First-principles data

Crystal & Space group & System & Functional & Remark & Result & measured \\
\hline
Ga$_3$Al$_4$As$_4$Sb$_3$ & R3m & - & MACE-MPA-0 (machine-learned potential) & - & polycrystalline shear modulus in the Voigt-Reuss-Hill approximation 28.25 GPa; Young's modulus (Voigt–Reuss–Hill average) 73.13 GPa; C11 104.0 GPa; C12 40.68 GPa; C13 32.64 GPa; C33 113.3 GPa & - \\
Sc$_3$CoCd & P6$_3$/mmc & - & MACE-MPA-0 (machine-learned potential) & - & polycrystalline shear modulus in the Voigt-Reuss-Hill approximation 23.42 GPa; Young's modulus (Voigt–Reuss–Hill average) 60.11 GPa; C11 71.26 GPa; C12 30.71 GPa; C13 31.94 GPa; C33 85.93 GPa & - \\
MgCo$_2$Cd & P4/mmm & - & MACE-MPA-0 (machine-learned potential) & not the ground state & polycrystalline shear modulus in the Voigt-Reuss-Hill approximation 42.31 GPa; Young's modulus (Voigt–Reuss–Hill average) 110.9 GPa; C11 123.7 GPa; C12 86.74 GPa; C13 82.88 GPa; C33 127.0 GPa & - \\
rock salt InP & Fm$\bar{3}$m & pressure: 1 GPa & GFN1-xTB (tight binding) & - & polycrystalline shear modulus in the Voigt-Reuss-Hill approximation 51.78 GPa; Young's modulus (Voigt–Reuss–Hill average) 133.4 GPa; C11 277.9 GPa; C12 18.59 GPa; C44 24.89 GPa; Poisson's ratio ν$_H$ in the Hill approximation 0.288 & InP (F-43m) at ambient pressure: shear modulus = 34.3 GPa (isotropic average of measured elastic constants), Young's modulus = 86 GPa; InP (zincblende, F-43m): Poisson's ratio = 0.369 (single crystal, 300 K, stress and transverse strain within {111} plane, from measured elastic constants, ultrasonic wave velocities) \\
PbMn$_2$F$_6$ & P$\bar{3}$1m & - & PET-OMat-S (machine-learned potential) & - & polycrystalline shear modulus in the Voigt-Reuss-Hill approximation 21.68 GPa; Young's modulus (Voigt–Reuss–Hill average) 57.96 GPa; C11 94.72 GPa; C12 51.94 GPa; C13 48.05 GPa; C33 62.70 GPa & - \\
Sr$_2$In$_6$Sn & P$\bar{3}$m1 & - & MACE-MPA-0 (machine-learned potential) & - & polycrystalline shear modulus in the Voigt-Reuss-Hill approximation 4.67 GPa; Young's modulus (Voigt–Reuss–Hill average) 13.29 GPa; C11 35.69 GPa; C12 29.58 GPa; C13 23.52 GPa; C33 39.62 GPa & - \\
CdLa$_2$MnO$_6$ & R$\bar{3}$ & - & r2SCAN & - & polycrystalline shear modulus in the Voigt-Reuss-Hill approximation 42.16 GPa; Young's modulus (Voigt–Reuss–Hill average) 115.7 GPa; C11 244.2 GPa; C12 126.5 GPa; C13 96.86 GPa; C33 235.1 GPa & - \\
Hf$_4$Fe$_4$Co$_2$Rh$_2$AlIn$_3$ & Fmm2 & - & PET-OMat-S (machine-learned potential) & - & polycrystalline shear modulus in the Voigt-Reuss-Hill approximation 89.31 GPa; Young's modulus (Voigt–Reuss–Hill average) 226.2 GPa; Poisson's ratio ν$_H$ in the Hill approximation 0.266; aggregate compressional wave velocity V$_P$ 5.018 km/s; polycrystalline shear wave velocity 2.831 km/s; θ$_D$ from the mean sound velocity 378.5 K & - \\